C21H12OS2 (P2/c): theory against experiment

Volume
- calculated, HSE06+D3(BJ): 10.45 Å³/atom
- calculated, r²SCAN+rVV10: 10.15 Å³/atom
- calculated, r²SCAN+D3(BJ): 10.24 Å³/atom
- calculated, rVV10: 10.28 Å³/atom
- calculated, BEEF-vdW: 11.82 Å³/atom
- measured: 10.89 Å³/atom (293 K, diffraction)